Computed values

| Compound | Symmetry | Case | Theory | Remark | Result | measured |
|---|---|---|---|---|---|---|
| Cd₃SSeTe | P3m1 | neutral native Cd interstitial (Cdᵢ), 36-atom simulation cell | PBE | - | largest shift of a host atom 0.163 Å | - |
| PdAl | - | (001) film, about 7 Å thick, with Ge for the outermost Al | RPBE | - | density of states within about 0.2 eV of the Fermi level 0.320 states/eV per atom | - |
| Sc₂GaAl | Cmmm | - | PBE | - | computed band gap 0.00 eV | - |
| antifluorite Mg2Ge | Fm-3m | In substituting for Mg, 1 in 16 | PBE+D3(BJ) | doubtful | substitution energy 0.84 eV | - |
| (010) o-zirconium ruthenium phosphide surface | - | t_film = 7.7 Å | PBEsol | - | work function 4.18 eV | - |
| Zr₃Si₃N₈ | R-3m | - | LDA | - | density of states within about 0.4 eV of the Fermi level 0.088 states/eV per atom | - |
| low quartz (silica) | - | N on the O site (N_O), 5.56% N doping | PBEsol | - | net spin moment of the cell 1 μB; largest spin moment on one atom 0.510 μB | - |
| strontium disilicide | P-3m1 | As on the Si site (As_Si), 1/18 substitution | PBEsol | - | substitution energy 0.01 eV | - |
| tungsten disulfide | - | free-standing 2D crystal, at an in-plane biaxial strain of -2% | revPBE | - | electron affinity 3.57 eV | - |
| WMoSe₄ | Pmma | - | PBE+D3(BJ) | - | computed band gap 0.75 eV | Mo0.5W0.5Se2 (monolayer, P63/mmc): optical gap = 1.65 eV (monolayer, 12 K, photoluminescence) |
| SnSeTe | P3m1 | - | LDA | - | density of states within about 0.2 eV of the Fermi level 0.527 states/eV per atom; mean Fermi velocity 7.482 10⁵ m/s | - |
| Al₂Cl₅F | - | free-standing 2D crystal | r2SCAN | doubtful | ionization potential 8.08 eV | - |
| Sc₃Al₂GaN₆ | C2/m | - | PBEsol | - | volume 10.1 Å³/atom | - |
| HfZrSiGeO8 | P2 | - | HSE06 | doubtful: it includes the strain energy of another functional's geometry | energy of mixing from HfZrSi2O8 and HfZrGe2O8 in the C222 structure 3.062 meV/atom | - |
| wurtzite zinc oxide | P6₃mc | neutral native Zn interstitial (Znᵢ), supercell of 36 atoms, under zinc-rich conditions | PBEsol | - | formation energy 3.43 eV | - |
| La₂ScFeO₆ | P-6m2 | - | PET-OMat-S (machine-learned potential) | not the ground state | volume 14.9 Å³/atom | - |